| Formula | Space group | Method | Remark | Result |
|---|---|---|---|---|
| VPt | P4/mmm | r2SCAN+rVV10 | - | largest atomic moment 0.86 μB; magnetisation 0.00 T; size of the spin polarisation at Fermi level 0.0 %; lead of parallel spins over the best other order -25 meV per magnetic atom |
| HfO2: monoclinic HfO2 with 1 O and 3 H added, in charge state −1, structure 245a16 | - | DFT-r2SCAN | - | energy from the start -3.49 eV |
| 450 °C-grown Ge with 10^20.45/cm³ Ga doping | - | HSE (25% exact exchange in Si, 33% in Ge) | - | acceptor level 0.00983 eV |
| Pr3ZnPO4 | P-3m1 | DFT-r2SCAN | 4f levels left out | calculated least direct gap 2.16 eV |
| CaCu2Be3 | P6/mmm | DFT-PBEsol | - | volume 12.7 Å³ per atom |
| Li-doped CuBr (10^16 cm⁻³) grown at 350 °C with an anion share of 0.69 | - | VASP (PBEsol with hybrid band edges) | - | log10 of the holes per cm³ 16.04; acceptor level 0.238 eV; log10 of the compensating charge per cm³ 20.02; supersaturation -0.751 eV |
| Ca2ZnBr6 | P-31m | vdW-DF3-opt2 | - | net magnetic moment 0.00 μB per atom |
| 900 °C-grown Ge with 10^17.1/cm³ B doping | - | Our DFT code (r2SCAN) | - | log10 of the holes per cm³ 18.16; acceptor level 0.00697 eV; log10 of the solubility per cm³ 18.97; supersaturation -0.529 eV |
| La2PtGe | P4/mmm | DFT-r2SCAN | - | density 8.90 g/cm³; energy above competing phases 182 meV/atom; cohesive energy 5.30 eV/atom; states at Fermi level 0.51 per eV per atom |
| BaBiO2Cl | Cmcm | DFT-r2SCAN | - | formation energy -2.24 eV per atom |
| ZrSnBr6 | P312 | DFT-HSE06 | - | calculated least direct gap 2.91 eV |
| SrCaSi2N4 | I-4 | an estimate of Ce³⁺'s light (PBEsol ΔSCF and a learned potential's force constants, scaled to measurement) | - | estimated energy of Ce³⁺'s 5d-4f emission 2.58 eV |